DFT results

ZnCdO2 [P4/mmm], at 3 GPa by PBEsol -> V/N 11.4 Å3/atom
AlGaZnO4 (aluminum gallium zinc oxide) [R3m, #160] by PBE -> V/N 10.7 Å3/atom
Ga7Te10 (gallium telluride) [R32, #155] by PET-MAD-S 1.6 (machine-learned potential) -> V/N 32.3 Å3/atom [experiment: volume = 31.10 Å³/atom (diffraction)]
R8 Ge, at p = 2.5 GPa by Tersoff (force field) (remark: doubtful: it relaxed to a cell whose proportions differ from the given one's by over 8%) -> V/N 20.0 Å3/atom [experiment: Ge (Fd-3m) at ambient pressure: volume = 22.64 Å³/atom (298 K, diffraction)]
SrAl2TiO6 (strontium aluminum titanium oxide) [I-42m, #121] by LDA -> V/N 9.5 Å3/atom
TiSSe [P-3m1, #164] by PBE+D3(BJ) -> V/N 19.8 Å3/atom
rock-salt VC by optB86b-vdW -> V/N 8.9 Å3/atom [experiment: volume = 9.14 Å³/atom (diffraction)]
B2 RuSi, at p = 3 GPa by PW91 -> V/N 12.6 Å3/atom
Th-Ga compound ThGa [Pnma, #62], uniaxial strain ε = -0.75% along [001] by r²SCAN -> V/N 25.6 Å3/atom [experiment: unstrained ThGa (Pnma): volume = 25.58 Å³/atom (diffraction)]
antifluorite K2O [Fm-3m], -1.6% uniaxial strain along [111] by LDA -> V/N 19.7 Å3/atom [experiment: unstrained K2O (Fm-3m): volume = 22.22 Å³/atom (diffraction)]
naquite (FeSi), biaxially strained by -1% in the (111) plane by PBEsol -> V/N 10.7 Å3/atom
CdZnC4N4S4 [I-4] by PET-OMAD-S (machine-learned potential) -> V/N 20.3 Å3/atom
FeInO3 (iron indium oxide) [R32, #155], at p = 4 GPa by PBEsol -> V/N 11.0 Å3/atom [experiment: FeInO3 (P63/mmc) at ambient pressure: volume = 11.67 Å³/atom (296 K, diffraction)]
WP2 (tungsten phosphide) [C2/m, #12], uniaxial strain ε = -2.4% along [001] by LDA -> V/N 14.2 Å3/atom [experiment: unstrained WP2 (C2/m): volume = 14.60 Å³/atom (diffraction)]
Hf2Ge2PI [P4mm, #99] by optB86b-vdW -> V/N 20.0 Å3/atom
Ni2InSb (nickel indium antimonide) [Pmn2_1, #31], uniaxial strain ε = +0.75% along [010] by PBE -> V/N 17.0 Å3/atom
Ba2LaTaO6 [C2/m], -1% biaxial strain in the (001) plane by PBEsol -> V/N 15.8 Å3/atom
rock-salt CsI by PET-MAD-S 1.6 (machine-learned potential) -> V/N 58.6 Å3/atom [experiment: CsI (Pm-3m): volume = 47.62 Å³/atom (diffraction)]
Hg4SiS6 [Cc, #9] by AM05 -> V/N 23.5 Å3/atom [experiment: volume = 22.96 Å³/atom (diffraction)]
Ni by r²SCAN -> V/N 10.5 Å3/atom [experiment: volume = 10.94 Å³/atom (diffraction)]
Bi2OS2 [P4/nmm, #129] by PET-OMat-S+D3(BJ) (machine-learned potential) -> V/N 21.6 Å3/atom
Hg4TeSe3 [P-43m, #215] by PBEsol+D3(BJ) -> V/N 29.4 Å3/atom
RuPdNiSi6 [P3m1] by r2SCAN+rVV10 -> V/N 14.5 Å3/atom
TaNbSe8 [P422], -0.75% biaxial strain in the (001) plane by PET-OMAD-S (machine-learned potential) -> V/N 21.7 Å3/atom